Computed values

TiTaCoAl₃ (space group Amm2) was studied in DFT-PBEsol, where its average volume per atom equals 15 Å^3/atom.
Zr₃GeSi₂N₈ (space group Pm) was studied in DFT-PBE, where its average volume per atom equals 14 Å^3/atom.
InGaSSe (space group P3m1) was studied in PBE+D3(BJ), where its average volume per atom equals 25 Å^3/atom.
Within DFT-PBE, InAg₃O₂ (space group R-3m) is found to have an average volume per atom of 20 Å^3/atom.
Measurements on LiGaS2 (Pna21) find a volume of 20.01 Å³/atom (diffraction). LiGaS2 (space group Pmn21) was studied in MACE-MPA-0+D3(BJ) (machine-learned potential), where its average volume per atom equals 20 Å^3/atom.
Experiment gives NaVO3 (Cc) a volume of 13.74 Å³/atom (diffraction). Within MACE-MPA-0 (machine-learned potential), alpha-NaVO3 (space group C2/c) is found to have an average volume per atom of 15 Å^3/atom.
As measured, V4GaS8 (F-43m) has a volume of 17.34 Å³/atom (diffraction). V4GaS8 (space group F-43m) was studied in DFT-PBE, where its average volume per atom equals 18 Å^3/atom.
Within MACE-MPA-0 (machine-learned potential), V3Cr (space group Fm-3m) is found to have an average volume per atom of 13 Å^3/atom.
Experimentally, PtFe (P4/mmm) has a volume of 13.70 Å³/atom (diffraction). Within DFT-PBE, PtFe (space group R-3m) is found to have an average volume per atom of 14 Å^3/atom.
ScAl₃N₄ (space group Cm) was studied in DFT (LDA), where its average volume per atom equals 11 Å^3/atom.
GaAl₂P₂As (space group Imm2) was studied in PET-OMAD-S (machine-learned potential), where its average volume per atom equals 21 Å^3/atom.
W2Mo5 (space group C2/m) was studied in MACE-MPA-0 (machine-learned potential), where its average volume per atom equals 16 Å^3/atom.
Cu₃NiZn₄ (space group I4/mmm) was studied in DFT-PBEsol, where its average volume per atom equals 12 Å^3/atom.
NbMoWReS₈ (space group Pmm2) was studied in GFN1-xTB (tight binding) (remark: doubtful: it relaxed to a cell whose proportions differ from the given one's by over 8%), where its average volume per atom equals 17 Å^3/atom.
Within DFT-PBE, HfZrMo4 (space group F-43m) is found to have an average volume per atom of 18 Å^3/atom.
Mo2SSe3 (space group P2/m) was studied in PBE+D3(BJ), where its average volume per atom equals 19 Å^3/atom.
In₂SbAs (space group P-4m2) was studied in PET-OMAD-S (machine-learned potential), where its average volume per atom equals 31 Å^3/atom.
Within DFT (LDA), Mo₂WSn₆ (space group C222) is found to have an average volume per atom of 19 Å^3/atom.
Within MACE-MPA-0 (machine-learned potential), ScInGe2O7 (space group C2) is found to have an average volume per atom of 13 Å^3/atom.
AgPb₃ (space group Fm-3m) was studied in EAM (force field), where its average volume per atom equals 27 Å^3/atom.
Measurements on PtSn4 (Ccce) find a volume of 23.39 Å³/atom (diffraction). Within DFT-r2SCAN, PtSn₄ (space group Ccce) is found to have an average volume per atom of 24 Å^3/atom.
Experimentally, Te (P3121) has a volume of 34.00 Å³/atom (diffraction). Within PET-MAD-S 1.6 (machine-learned potential), Te (space group C2) is found to have an average volume per atom of 37 Å^3/atom.
NiCu5 (space group P2/m) was studied in DFT-PBE, where its average volume per atom equals 12 Å^3/atom.
VPtNi (space group Imm2) was studied in PET-OMat-S (machine-learned potential), where its average volume per atom equals 13 Å^3/atom.
WMoSeS₃ (space group P3m1) was studied in MACE-MPA-0+D3(BJ) (machine-learned potential), where its average volume per atom equals 18 Å^3/atom.
SnPbGeSiO8 (space group Pmmm) was studied in MACE-MPA-0 (machine-learned potential), where its average volume per atom equals 11 Å^3/atom.
Cd₁₀SeSTe₈ (space group Cm) was studied in PET-MAD-S 1.6 (machine-learned potential), where its average volume per atom equals 34 Å^3/atom.
Measurements on Ba2GeSe2Te2 (P21/m) find a volume of 33.13 Å³/atom (diffraction). Within DFT-r2SCAN, Ba2GeSe2Te2 (space group P21/m) is found to have an average volume per atom of 35 Å^3/atom.
Within SevenNet-0 (machine-learned potential), Hf₄CN₃ (space group C2/m) is found to have an average volume per atom of 12 Å^3/atom.
As measured, CuGaO2 (R-3m) has a volume of 11.32 Å³/atom (diffraction). Within DFT-PBEsol, 2H-CuGaO₂ is found to have an average volume per atom of 11 Å^3/atom.
TaZrCu (space group I4mm) was studied in DFT-PBEsol, where its average volume per atom equals 17 Å^3/atom.
ScInSi2O7 (space group C2) was studied in SevenNet-l3i5 (machine-learned potential), where its average volume per atom equals 12 Å^3/atom.